Calculated properties

r2SCAN+rVV10 predicts that LuAl in Cmcm has a formation energy of -0.4 eV/atom.

r²SCAN predicts that NaAgTe in Pnma has a density of 5.67 g/cm³ and a cohesive energy of 2.73 eV/atom.

r²SCAN gives NaLiZn2Sb2 in I-42d a density-of-states mass of the electrons of 0.65 mₑ, an electron mass in the lightest direction of 0.14 mₑ, an electron mass in the heaviest direction of 0.14 mₑ, an electrons' distance to the next band at their edge of 0.00 eV, a density-of-states mass of the holes of 0.95 mₑ and a hole mass in the lightest direction of 0.27 mₑ.

a calculation of effective masses (r2SCAN on HSE06+D3's structure, without spin-orbit coupling) gives NaCaBi in Pnma a hole mass in the lightest direction of 0.20 mₑ, a hole mass in the heaviest direction of 1.17 mₑ, a holes' distance to the next band at their edge of 0.09 eV, an electrons' least distance to the next band, among the states near their edge of 0.18 eV, a holes' least distance to the next band, among the states near their edge of 0.00 eV and a mean mass of the heavier carrier in r2SCAN of 0.43 mₑ.

r²SCAN predicts that Li5Ta5W3O24 in R3 has a density of 7.46 g/cm³, an energy above competing phases of 13 meV/atom and a cohesive energy of 6.51 eV/atom.

GGA-PBEsol predicts that NiRhBe2 in Fm-3m has a density of 7.83 g/cm³ and a states at Fermi level of 0.28 per eV per atom.

GGA-PBEsol gives TbRhIn in P-62m a mean linear thermal expansion at 300 K in the full quasi-harmonic approximation by PBEsol of 11.0 10⁻⁶/K and a share of the positive part of the expansion at 300 K that modes with a negative Grüneisen parameter cancel, by PBEsol of 11 %.

r²SCAN gives AsPO4 in Cc a volume of 13 Å³/atom. In experiments on AsPO4 (Pnma), the volume is 12.71 Å³/atom (diffraction).

r²SCAN gives ZrZnGa2 in P4/mmm a volume of 17 Å³/atom.

r²SCAN gives ScSbO4 in Cmmm a volume of 12 Å³/atom.

r2SCAN+rVV10 predicts that K2Na6Ni3Ga4 in P-3m1 has a density of 2.47 g/cm³, an energy above competing phases of 61 meV/atom, a cohesive energy of 2.51 eV/atom and a states at Fermi level of 0.47 per eV per atom.

r2SCAN+rVV10 gives RbSc4Se5 in R3m a volume of 23 Å³/atom.